| formula | space group | case | functional | result | experiment |
|---|---|---|---|---|---|
| boron nitride (BN) | P-6m2 | +1% strain applied along the [1-100] axis | HSE06+BSE | lowest direct exciton binding energy 0.652 eV; energy of the lowest optically active exciton 5.088 eV; refractive index at λ = 589 nm from the Bethe–Salpeter equation 2.188 | unstrained BN (hBN, P63/mmc): exciton binding energy 149 meV, or 0.149 eV (single crystal, optical absorption and cathodoluminescence); unstrained BN (zincblende, F-43m): refractive index 2.117 (visible range) |
| hexagonal zinc metatitanate | - | +1% equibiaxial strain in (0001) | HSE06+BSE | lowest direct exciton binding energy 0.423 eV; energy of the lowest optically active exciton 4.428 eV; refractive index at λ = 589 nm from the Bethe–Salpeter equation 2.404 | - |
| K3ClBr2 | P-3m1 | - | G0W0+BSE | lowest direct exciton binding energy 0.982 eV; energy of the lowest optically active exciton 6.648 eV; refractive index at λ = 589 nm from the Bethe–Salpeter equation 1.617 | - |
| SnH4 | I-43m | - | HSE06+BSE | lowest direct exciton binding energy 1.423 eV; energy of the lowest optically active exciton 5.670 eV; refractive index at λ = 589 nm from the Bethe–Salpeter equation 1.830 | - |
| C3H5N9 | P-1 | +1% equibiaxial strain in (001) | HSE06+BSE | lowest direct exciton binding energy 1.660 eV; energy of the lowest optically active exciton 3.622 eV; refractive index at λ = 589 nm from the Bethe–Salpeter equation 1.769 | - |
| Ba3SeO6 | R-3 | - | HSE06+BSE | lowest direct exciton binding energy 1.105 eV; refractive index at λ = 589 nm from the Bethe–Salpeter equation 2.023 | - |
| C2H3AgClN | P21/m | - | HSE06+BSE | lowest direct exciton binding energy 1.322 eV; energy of the lowest optically active exciton 3.255 eV; refractive index at λ = 589 nm from the Bethe–Salpeter equation 1.923 | - |
| C2N2 | Pbca | - | G0W0+BSE | lowest direct exciton binding energy 4.013 eV; energy of the lowest optically active exciton 6.441 eV; refractive index at λ = 589 nm from the Bethe–Salpeter equation 1.531 | C2N2 (Pbca): refractive index 1.462 (film, at 670 nm, 100 K, two-laser interferometry) |
| CBr3F3Ge | C2/m | under an applied pressure of 1 GPa | HSE06+BSE | lowest direct exciton binding energy 1.813 eV; energy of the lowest optically active exciton 3.415 eV; refractive index at λ = 589 nm from the Bethe–Salpeter equation 1.829 | - |
| PTO (PbTiO3) | P21/m | - | HSE06+BSE | lowest direct exciton binding energy 0.395 eV; energy of the lowest optically active exciton 3.681 eV; refractive index at λ = 589 nm from the Bethe–Salpeter equation 2.492 | PbTiO3 (P4mm): refractive index 2.668 (ceramic, at 633 nm) |
| TlNaCsPO4 | I-4 | - | HSE06+BSE | lowest direct exciton binding energy 1.093 eV; energy of the lowest optically active exciton 3.773 eV; refractive index at λ = 589 nm from the Bethe–Salpeter equation 1.953 | - |
| Ti2Al2O7 | C2/c | +2.25% [001] uniaxial strain, lateral dimensions fixed | HSE06+BSE | lowest direct exciton binding energy 1.494 eV; energy of the lowest optically active exciton 3.869 eV; refractive index at λ = 589 nm from the Bethe–Salpeter equation 2.025 | - |
| C6H14Se5 | C2 | under an applied pressure of 3 GPa | HSE06+BSE | lowest direct exciton binding energy 0.869 eV; energy of the lowest optically active exciton 3.160 eV; refractive index at λ = 589 nm from the Bethe–Salpeter equation 2.129 | - |
| C4H12F4O2S2Pb2 | P-1 | under an applied pressure of 4.5 GPa | HSE06+BSE | lowest direct exciton binding energy 1.028 eV; energy of the lowest optically active exciton 4.223 eV; refractive index at λ = 589 nm from the Bethe–Salpeter equation 1.960 | - |
| K2CsAsO4 | I-42m | -0.5% strain applied along the [110] axis | HSE06+BSE | lowest direct exciton binding energy 1.199 eV; refractive index at λ = 589 nm from the Bethe–Salpeter equation 1.725 | - |
| CuNCO | P21/m | +0.75% equibiaxial strain in (001) | G0W0+BSE | lowest direct exciton binding energy 1.334 eV; energy of the lowest optically active exciton 4.313 eV; refractive index at λ = 589 nm from the Bethe–Salpeter equation 1.925 | - |
| SnMg2S4 | I-42m | +3.6% (100) biaxial strain, out-of-plane dimension fixed | HSE06+BSE | lowest direct exciton binding energy 0.763 eV; energy of the lowest optically active exciton 2.838 eV; refractive index at λ = 589 nm from the Bethe–Salpeter equation 2.317 | - |
| Na2BaMnP2O8 | P-3m1 | - | HSE06+BSE | lowest direct exciton binding energy 0.994 eV; refractive index at λ = 589 nm from the Bethe–Salpeter equation 1.665 | - |
| GaScRbF7 | Amm2 | -2.4% strain applied along the [001] axis | HSE06+BSE | lowest direct exciton binding energy 1.550 eV; energy of the lowest optically active exciton 6.128 eV; refractive index at λ = 589 nm from the Bethe–Salpeter equation 1.597 | - |
| MgHF | Ima2 | - | HSE06+BSE | lowest direct exciton binding energy 1.031 eV; energy of the lowest optically active exciton 5.207 eV; refractive index at λ = 589 nm from the Bethe–Salpeter equation 1.742 | - |
| germyl chloride (GeH3Cl) | Cmc21 | under an applied pressure of 4 GPa | HSE06+BSE | lowest direct exciton binding energy 0.660 eV; energy of the lowest optically active exciton 5.383 eV; refractive index at λ = 589 nm from the Bethe–Salpeter equation 2.026 | - |
| CH3N3O2Se | P-1 | under an applied pressure of 8 GPa | HSE06+BSE | lowest direct exciton binding energy 2.451 eV; energy of the lowest optically active exciton 3.652 eV | - |
| ZnN6 | C2 | under an applied pressure of 6 GPa | HSE06+BSE | lowest direct exciton binding energy 1.224 eV; R at 589 nm 12.14 %; 589 nm refractive index 2.070 | - |
| AgSnGaF6 | P3 | -1.5% biaxial strain in the (0001) plane | HSE06+BSE | lowest direct exciton binding energy 2.039 eV; energy of the lowest optically active exciton 4.511 eV; refractive index at λ = 589 nm from the Bethe–Salpeter equation 1.921 | - |